First-principles data

When wurtzite tin carbide is calculated with DFT-PBEsol, the volume is 15.8 Å^3/atom. We ran PBE+D3(BJ) on ScAgCl4 [P2/m] (remark: doubtful) and found that its hole effective mass (harmonic mean over directions) is 2.084 m₀. When Ba₄CrO₆ [R3̄c, no. 167] is calculated with PBE+U, the largest single-site spin moment (m_max) is 2.190 μB. We ran DFT-PBEsol on PdCrO₂ [C2/m, no. 12] (+2% equibiaxial strain in (001)) and found that its calculated bandgap energy is 0.00 eV. When unstrained PdCrO2 (delafossite, paramagnetic, R-3m) is measured, the band gap is 0 eV (metallic, no gap). When Ga₅P₄As [R3m, no. 160] is calculated with DFT-PBE, the calculated bandgap energy is 1.10 eV. Experiment gives Ga5P4As (alloy, F-43m) a band gap of 2.2 eV (300 K). We ran DFT-r2SCAN on Mg₂ZnO₃ [P3̄m1, no. 164] (uniaxial [0001] strain of +0.8%) and found that its wavenumber of the lowest-lying optical phonon at the Brillouin zone centre (negative if imaginary) is 138.8 cm⁻¹, its relative permittivity ε_r (electronic contribution, averaged over directions) is 3.463, its long-wavelength index of refraction (isotropic average) is 1.861 and its birefringence Δn (n_e − n_o) is -0.012. We ran DFT-PBE on MgZn2O3 [Cm] (+2% uniaxial strain along [010], other dimensions held) and found that its hole effective mass (harmonic mean over directions) is 0.686 m₀, its E_strain is 2.649 meV/atom and its axial stress under uniaxial loading (tensile positive) is 3.694 GPa. We ran PET-OMAD-S (machine-learned potential) on monoclinic tungsten diphosphide and found that its volume is 14.5 Å^3/atom. Measurements on it find a volume of 14.60 Å³/atom (diffraction). When KScSn₂O₆ [Amm2, no. 38] is calculated with SevenNet-l3i5 (machine-learned potential), the wavenumber of the lowest-lying optical phonon at the Brillouin zone centre (negative if imaginary) is 27.78 cm⁻¹. We ran DFT (LDA) on Sr2HfSnO6 [Fm-3m] (at 6 GPa) and found that its calculated E_g (direct) is 4.462 eV. We ran rigid-ion Morse (force field) on Mg₂TiGeO₆ [R3, no. 146] (uniaxial [0001] strain of +1.6%) and found that its volume is 10.4 Å^3/atom. We ran DFT-r2SCAN on TaVSe₅ [Pm, no. 6] and found that its calculated bandgap energy is 0.42 eV. When NaBi2 [Fd-3m] is calculated with r2SCAN+D3(BJ), the volume is 33.6 Å^3/atom. When Al4Zr2C5 [R-3m] (-1.5% biaxial strain in the (0001) plane) is calculated with DFT-PBEsol, the calculated bandgap energy is 0.00 eV. We ran r2SCAN+D3(BJ) on In₂Ga₂SSe₃ [P3m1, no. 156] (remark: doubtful: it includes the strain energy of another functional's geometry) and found that its formation energy per atom is -0.66 eV atom⁻¹. When PbCaO₂ [Pmma, no. 51] is calculated with DFT-PBE, the volume is 16.8 Å^3/atom. When HfAlTaN₃ [P3m1, no. 156] is calculated with PET-OMat-S (machine-learned potential), the volume is 10.4 Å^3/atom. When TaCo [P6̄m2, no. 187] is calculated with DFT-PBEsol, the net magnetic moment μ is 0.37 μB/atom. We ran DFT-PBEsol on Ti₄ZnPbC₂ [P6̄m2, no. 187] and found that its formation energy per atom is -0.62 eV atom⁻¹. We ran MACE-MPA-0 (machine-learned potential) on CuGaTi₂Se₆ [P4/mmm, no. 123] and found that its wavenumber of the lowest-lying optical phonon at the Brillouin zone centre (negative if imaginary) is -107.8 cm⁻¹. When LaMnAu₂ [P4/mmm, no. 123] is calculated with PET-OMat-S (machine-learned potential) (remark: without LO-TO splitting), the highest optical phonon frequency at Γ is 146 cm⁻¹. We ran DFT-PBE on MgZn₃O₄ [P3m1, no. 156] and found that its calculated bandgap energy is 1.21 eV. Measurements on MgZn3O4 (alloy, P63mc) find a band gap of 3.83 eV (film, optical absorption). We ran DFT-PBEsol on a 2D sheet of Ge₂SSe₃ (remark: doubtful) and found that its E_vac − E_F is 5.53 eV. When IrCo₂Pt [C2/m, no. 12] is calculated with DFT-PBE, the DOS near E_F (about ±0.2 eV) is 1.182 states/eV per atom, the avg. Fermi velocity v_F is 3.240 10⁵ m/s, the spin polarization around the Fermi energy is -35.01 % and the largest single-site spin moment (m_max) is 1.864 μB.